Computed values

## vacancy-ordered double perovskite cesium hexabromotellurate(IV), -0.75% uniaxial strain along [001]
HSE06 hybrid DFT results
volume: 39.1 Å³ per atom
observed: unstrained Cs2TeBr6 (Fm-3m): volume = 35.71 Å³/atom (diffraction)

## cadmium orthogermanate [Pbam]
r2SCAN meta-GGA results
volume: 11.6 Å³ per atom
observed: Cd2GeO4 (Pnma): volume = 13.54 Å³/atom (diffraction)

## AlB2N3 [P63mc]
r2SCAN+D4 results
volume: 7.4 Å³ per atom

## MgHf4TiNi6 [Imm2]
DFT (PBEsol) results
volume: 14.9 Å³ per atom

## InGaS3 [Cmc21], -0.5% uniaxial strain along [001]
rev-vdW-DF2 results
volume: 22.5 Å³ per atom

## NiAuIn [Imma]
DFT (PBEsol) results
volume: 18.0 Å³ per atom

## Sb2PTe3 [Cm], +1% uniaxial strain along [001]
rVV10 results
remark: doubtful: the cells may differ in a second way, such as a distortion that only some of them made, so their differences needn't come from the stated change
volume: 31.7 Å³ per atom

## Al3BP4 [Amm2]
DFT (PBEsol) results
volume: 18.1 Å³ per atom

## ordered Hf0.75Zr0.25O2 [Amm2]
DFT (PBEsol) results
volume: 11.0 Å³ per atom

## Ag2HgSiSe3Te [Cm], -0.75% biaxial strain in the (010) plane
r2SCAN meta-GGA results
volume: 27.0 Å³ per atom

## La2Co2Ga [R-3m]
DFT-LDA results
volume: 23.2 Å³ per atom

## ordered ZnS0.5Se0.5 [R3m], at 3 GPa
Stillinger-Weber (force field) results
volume: 20.7 Å³ per atom

## Fe5Pb [P-3m1], spins ferromagnetic
mBEEF results
volume: 13.6 Å³ per atom

## SrFeHgGa2 [P4/mmm]
r2SCAN meta-GGA results
remark: not the ground state; doubtful
volume: 21.6 Å³ per atom

## PrAg7O12 [Im-3], +2.25% uniaxial strain along [110]
SevenNet-l3i5 (machine-learned potential) results
volume: 12.9 Å³ per atom

## PbSnZnSe3 [P21/m]
r2SCAN meta-GGA results
volume: 29.1 Å³ per atom

## NbGeC2 [P3m1]
DFT (PBEsol) results
volume: 13.0 Å³ per atom

## epsilon-cobalt metal [P4132], -3% biaxial strain in the (110) plane
PET-OMat-S (machine-learned potential) results
volume: 10.6 Å³ per atom
observed: unstrained Co (Fm-3m): volume = 11.13 Å³/atom (291 K, diffraction)

## K3SbO4 [P-43n], -4.5% biaxial strain in the (001) plane
r2SCAN meta-GGA results
volume: 19.2 Å³ per atom

## ordered Cd2Se0.5S0.5Po [Ama2]
r2SCAN meta-GGA results
volume: 32.3 Å³ per atom

## Ta6GaSi [P-6m2]
MS2 results
volume: 16.7 Å³ per atom

## Ni2GaSnAl [P2/m]
r2SCAN+rVV10 results
volume: 14.8 Å³ per atom

## Fe3AlGe2 [P6/mmm]
PET-OMat-S (machine-learned potential) results
volume: 14.4 Å³ per atom

## ζ-dimanganese nitride
HSE03 results
remark: doubtful: it relaxed to a cell whose proportions differ from the given one's by over 8%
volume: 13.5 Å³ per atom

## Ta5C3As2 [R-3m]
r2SCAN meta-GGA results
volume: 13.5 Å³ per atom

## ordered Sn0.1875Ge0.75Si0.0625 [R3m]
DFT (PBEsol) results
volume: 24.8 Å³ per atom

## TaWNb2Si4As4 [I4mm]
DFT (PBEsol) results
volume: 15.6 Å³ per atom

## Cs2CaCd2Te4 [C2/m]
r2SCAN meta-GGA results
volume: 39.0 Å³ per atom

## TaCu [Cmcm]
EAM (force field) results
remark: doubtful: it relaxed to a cell whose proportions differ from the given one's by over 8%
volume: 14.3 Å³ per atom

## Co4Pt5Ni [P4/mmm], at 1.5 GPa
r2SCAN meta-GGA results
volume: 13.2 Å³ per atom

## InCuTiCl6 [P312], -1.5% biaxial strain in the (0001) plane
r2SCAN meta-GGA results
volume: 26.2 Å³ per atom

## TaPd6Zn [P4/mmm], at 3 GPa
r2SCAN+SOC results
volume: 14.7 Å³ per atom